Formula; Space group; System; Method; Remark; Result; lab value
AlB2P2As; P3m1; -; SevenNet-l3i5 (machine-learned potential); doubtful: it relaxed to a cell whose proportions differ from the given one's by over 8%; lowest q = 0 optical phonon frequency ν_opt (minus sign if imaginary) 78.72 cm^-1; -
CoNiAl2; P4/mmm; (1 1 0) facet, film 4.0 angstroms in thickness; LDA; -; vacuum work function 4.8 eV; -
CuInSe2 (copper indium diselenide); R3m; (11-20) facet, film 6.1 angstroms in thickness; PBEsol; -; conduction band minimum below the vacuum level 4.6 eV; CuInSe2 (chalcopyrite, I-42d): electron affinity = 4.6 eV (p-type)
TaMoCo3Ni3; Amm2; Ti incorporated on the Ta sublattice, 1/4 substitution; PBEsol; -; substitution energy E_sub -0.4 eV; -
SrPbTi2O6; Pmm2; N substituting for O (site 2 of 4), 8.33% N; PBEsol; -; "total spin moment per cell 1 μ_B; maximum atom-resolved spin moment 0.403 μ_B"; -
MnNiCl4; -; In incorporated on the Mn sublattice in a sheet, dopant: In, 16.7%; PBE; -; "total spin moment per cell 36 μ_B; maximum atom-resolved spin moment 4.614 μ_B"; -
TlAlBr4; C2/m; free-standing 2D crystal, number of layers: 1; LDA; -; conduction band minimum below the vacuum level 4.0 eV; -
BaTeO3; P21/m; -; r²SCAN; -; separation of the closest pair of atoms 1.869 Å; -
Ga2S2Te; I41md; neutral Ga interstitial, 30-atom cell, from the pure elements; PBE+D3(BJ); doubtful: it includes the strain energy of another functional's geometry; defect formation energy 1.5 eV; -
W2TiMoSe8; Pmm2; -; rev-vdW-DF2; -; volume 21 Å³/atom; -
Si6SnC5; P31m; -; PBEsol; -; incompressibility 157 GPa; -
La5YO9; R3; -; PBEsol; -; "unit cell dimension a 6.691 Å; lattice constant c 17.98 Å"; -
ordered Hf0.25Zr0.75Se1.75S0.25; C2; -; GFN1-xTB (tight binding); -; volume 26 Å³/atom; -
MoReS2Te2; Imm2; -; r²SCAN; -; "unit cell dimension a 7.037 Å; unit cell dimension b 7.354 Å; lattice constant c 10.28 Å"; -
NaMgF3 (sodium magnesium fluoride); Pnma; (1 0 0) facet, film 8.2 angstroms in thickness; PBEsol; -; valence band maximum below the vacuum level 8.1 eV; -
orthorhombic PdS2; Pbca; sheet, 1 layer; rev-vdW-DF2; -; calculated band gap Eg 1.3 eV; bulk PdS2 (Pbca): band gap = 0.7 eV
ordered Zr0.25Hf0.25Ti0.5O2; Pm; -; LDA; -; volume 18 Å³/atom; -
RhCo; P-6m2; (11-20) facet, film 4.0 angstroms in thickness; RPBE; -; "D(E) averaged from about 0.2 eV below to about 0.2 eV above EF 1.323 states/eV per atom; spin polarization near the Fermi level -23.22 %; maximum atom-resolved spin moment 2.053 μ_B"; -
Ge (germanium); -; substitutional P atom, 1/32 substitution; PBEsol; -; "unit cell dimension a 5.688 Å; mean distance between the dopant and its 4 nearest neighbours 2.428 Å; lattice volume change on a per-atom basis 0.019 %"; -
HfZr2S6; P-3m1; (11-20) facet, film 4.7 angstroms in thickness; r²SCAN; -; calculated band gap Eg 0.6 eV; -
Ba2AlSb; -; (010) slab, ~10 Å thick, indexed on the ordered crystal's axes, outermost Sb replaced by P; PBEsol; -; vacuum work function 2.7 eV; -
gamma-indium monoselenide; R3m; free-standing 2D crystal, 3L; MS2; -; calculated band gap Eg 1.1 eV; InSe (R3m): band gap = 1.55 eV (nanostructure, 4 layers, 300 K, Photoluminescence)
Si4GeC3; P-43m; P incorporated on the Ge sublattice, 1/4 substitution; PBEsol; -; substitution energy E_sub -2.6 eV; -
Mn (manganese metal); Fm-3m; -; PBE; doubtful; D(E) averaged from about 0.4 eV below to about 0.4 eV above EF 1.503 states/eV per atom; -